Simulation summary

Within HSEsol, zinc-blende SiGe(110) surface (space group F-43m) (H-terminated 11.9 Å slab) is found to have an electron affinity of 3.4 eV. A neutral niobium vacancy (VNb) (site 2 of 2) in lanthanum yttrium niobium oxide LaYNb2O8 (space group C2) (cell size N_atoms = 24) was studied in GGA-PBE, where its net μ_spin per cell equals 5 μB and its maximum local spin moment equals 0.985 μB. Within SCAN, Ti3CN2 (space group P-3m1) is found to have a density of states N(E) averaged over approximately E_F ± 0.4 eV of 0.351 states/eV per atom. Within MACE-MPA-0 (machine-learned potential), HfZrSiGeO8 (space group I-4) is found to have a single-crystal elastic constant C44 of 72.28 GPa, a highest Γ-point phonon frequency of the simulation cell of 791.7 1/cm, a formation energy referenced to the I-4 phases of HfZrGe2O8 and HfZrSi2O8 of 3.325 meV atom⁻¹, a Poisson's ratio (Voigt–Reuss–Hill average) of 0.317, a longitudinal wave velocity of the polycrystalline aggregate of 7.144 km/s and a polycrystalline shear wave velocity of 3.701 km/s. A neutral palladium vacancy (VPd) in intermetallic Lu2Pd2Pb (space group P4/mbm) (30-atom supercell, elemental reference states) was studied in r²SCAN (remark: doubtful), where its ΔE_f equals 1.7 eV. Within MACE-MPA-0 (machine-learned potential), neutral silver on the sulfur site (AgS) in AgInSTe (space group R3m) (28-atom supercell, elemental reference states) is found to have a ΔE_f of 1.3 eV. HfZrTi2O8 (space group P422) was studied in GGA-PBEsol, where its heat of formation equals -3.3 eV/atom. AlPO4(001) surface (space group P2_1) (4.5-Å-thick slab) was studied in HSE, where its calculated minimum vertical band gap equals 7.401 eV. LiNbO3-type LiTaO3 was studied in GGA-PBEsol, where its volume equals 11 Å^3/atom. Experiment gives it a volume of 10.57 Å³/atom (293 K, diffraction). rock-salt PbSe(110) surface (8.6-Å-thick slab) was studied in WC (remark: doubtful: it includes the strain energy of another functional's geometry), where its surface formation energy equals 0.5 J/m2. K2MgCl4 (space group I4/mmm) was studied in SevenNet-0 (machine-learned potential), where its volume equals 28 Å^3/atom. A neutral P-on-As antisite in CuPt-ordered Ga2PAs (space group R3m) (28-atom cell, from the pure elements) was studied in WC, where its ΔE_f equals -0.2 eV. Within GGA-PBEsol, the (11-20) surface of TaSiC2 (space group P63mc) (4.8 Å film) is found to have a density of states N(E) averaged over approximately E_F ± 0.2 eV of 0.306 states/eV per atom. The (11-20) surface of PtAuSn2 (space group P-3m1) (8.6 Å film) was studied in r²SCAN, where its surface formation energy equals 0.9 J/m2. Within PBE+D3, the (010) face of indium gallium aluminum arsenide InGa2Al2As5 (space group Cm) (6.2-Å-thick slab) is found to have an ionization potential (IP) of 5.2 eV. The (11-20) face of cadmium zinc selenide CdZnSe2 (space group R3m) (10.3-Å-thick slab) was studied in r²SCAN, where its electron affinity equals 4.0 eV.